In the lab, InSb (F-43m) shows a volume of 33.98 Å³/atom (diffraction). Calculations on zinc-blende InSb (space group F-43m) with rev-vdW-DF2 yield a mean atomic volume of 37 Å³ per atom.
In the lab, Zn3P2 (P42/nmc) shows a volume of 18.59 Å³/atom (diffraction). Calculations on Zn3P2 (zinc phosphide) (space group Pn-3m) with DFT-r2SCAN yield a mean atomic volume of 18 Å³ per atom.
With rigid-ion Morse (force field), we obtain for SnSc2SrO6 (space group R32) (at 8 GPa) a mean atomic volume of 12 Å³ per atom.
Calculations on NiAs-type titanium arsenide with PET-OMat-S (machine-learned potential) yield a mean atomic volume of 18 Å³ per atom.
With DFT-PBEsol, we obtain for Cd3SeTe2 (space group C2) a mean atomic volume of 28 Å³ per atom.
Measurements on La3MnBi5 (P63/mcm) find a volume of 29.46 Å³/atom (193 K, diffraction). Calculations on La3MnBi5 (space group P63/mcm) with DFT-PBE yield a mean atomic volume of 30 Å³ per atom.
Calculations on MoWS2Se2 (space group P3m1) (-1.2% biaxial strain in the (0001) plane) with PET-OMat-S+D3(BJ) (machine-learned potential) yield a mean atomic volume of 18 Å³ per atom.
With rev-vdW-DF2, we obtain for AlBiO3 (space group P4mm) (at 2 GPa) a mean atomic volume of 12 Å³ per atom.
Experiment gives unstrained Ag2O (Pn-3m) a volume of 17.98 Å³/atom (diffraction). Calculations on hexagonal Ag2O (space group P-3m1) (+4.5% biaxial strain in the (0001) plane) with PET-MAD-S 1.6 (machine-learned potential) yield a mean atomic volume of 15 Å³ per atom.
Measurements on GeS (Pnma) find a volume of 20.48 Å³/atom (diffraction). Calculations on rock-salt germanium monosulfide with SCAN yield a mean atomic volume of 20 Å³ per atom.
Measurements on BeO (P63mc) find a volume of 6.90 Å³/atom (diffraction). Calculations on wurtzite beryllium oxide with SevenNet-l3i5 (machine-learned potential) yield a mean atomic volume of 7 Å³ per atom.
With PBE+D3(BJ), we obtain for ZrS2 (space group Fm-3m) a mean atomic volume of 20 Å³ per atom.